r2SCAN meta-GGA run on Zn2Au2Ba3P4 [P-3m1, #164], (0001) biaxial strain, ε = -3% finished: computed band gap = 0.00 eV
HSE03 run on Pb3Sn3S2Te4 [Pm, #6], uniaxial [100] strain of +1% finished: computed band gap = 0.18 eV
DFT-LDA run on Ta2Ba4O9 [P63/m, #176] finished: computed band gap = 4.00 eV
PBEsol+DMFT run on Nb2Lu2O7 [Fd-3m, #227] finished: computed band gap = 0.00 eV
DFT-LDA run on SnCr4 [I4/m, #87] finished: computed band gap = 0.00 eV
HSEsol run on Ru6Al5P [Immm] finished: computed band gap = 0.00 eV
r2SCAN meta-GGA run on Be4MgSSe4 [R3m, #160], (10-10) biaxial strain, ε = +1% finished: computed band gap = 2.52 eV
r2SCAN+D3(BJ) run on C4H5ClN2O4 [P21/c], at 1.5 GPa finished: computed band gap = 3.47 eV
r2SCAN meta-GGA run on Sn3HgPb2S6 [C2/m, #12] finished: computed band gap = 0.52 eV
r2SCAN+rVV10 run on Cu2Pd6B [Fm-3m, #225], (001) biaxial strain, ε = +2% finished: computed band gap = 0.00 eV
PBE0 run on TlAuCl4 [C2/m, #12] finished: computed band gap = 3.21 eV
GGA-PBEsol run on ZnNi4Pt [Cmmm, #65], AFM, alternating (001) planes finished: computed band gap = 0.00 eV
PBE0 run on ZnCdSe2 [Pna21, #33] finished: computed band gap = 2.54 eV [observed: ZnCdSe2 (alloy, F-43m): band gap = 2.1 eV (experimental value quoted from Adachi's 2009 compilation)]
r2SCAN meta-GGA run on Al2CuRh [P4/mmm, #123] finished: computed band gap = 0.00 eV
DFT-LDA run on Si3Ge5 [P-43m, #215] finished: computed band gap = 0.30 eV
r2SCAN meta-GGA run on AgLuO2 [P63/mmc, #194] finished: computed band gap = 2.54 eV
WC run on TaBiPb2O6 [P4/mmm, #123] finished: computed band gap = 0.00 eV
PBE0 run on MnAs2O6 [P-31m, #162], parallel spin configuration finished: computed band gap = 3.57 eV
vdW-DF-cx run on IrHf2Ge2 [P4/mbm, #127], in the Ta2IrGe2 lattice finished: computed band gap = 0.00 eV
HSE03 run on Zr3S3Se2Te [P3m1, #156] finished: computed band gap = 0.00 eV
HISS run on C12H9NOS2 [P21/c, #14], pressure: 1 GPa finished: computed band gap = 3.78 eV
r2SCAN+rVV10 run on ZrSPo [Pnma, #62], uniaxial [100] strain of +3%, laterally clamped finished: computed band gap = 0.00 eV
evGW0@PBEsol run on HfLa2SrO6 [R-3, #148] finished: computed band gap = 5.85 eV
SCAN run on RuO2 [P42/mnm], +0.5% biaxial strain in the (110) plane finished: computed band gap = 0.00 eV [observed: unstrained RuO2 (P42/mnm): band gap = 0 eV (a metal, no gap)]